Calculated properties

tetragonal ZrSiS (space group P4/nmm), (001)-plane biaxial strain: +1%, cell clamped out of plane
functional: MACE-MPA-0 (machine-learned potential)
remark: without LO-TO splitting
ω_max(Γ): 317 cm^-1
measured: unstrained ZrSiS (tetragonal PbFCl-type, P4/nmm): highest zone-centre phonon 347 cm⁻¹ (single crystal, 300 K, Raman spectroscopy)

monoclinic Hf2Nb2CN3 (space group Pm), (001) in-plane biaxial strain of +1.5%
functional: GGA-PBEsol
volume: 11 Å^3/atom

orthorhombic Li12Ga4SO11 (space group Amm2)
functional: PET-OMat-S (machine-learned potential)
lowest ω_opt(Γ) (< 0 if imaginary): -69.66 cm^-1

monoclinic PtNi7Ge2Si6 (space group Pm), (010) in-plane biaxial strain of -1.2%
functional: MACE-MPA-0 (machine-learned potential)
volume: 13 Å^3/atom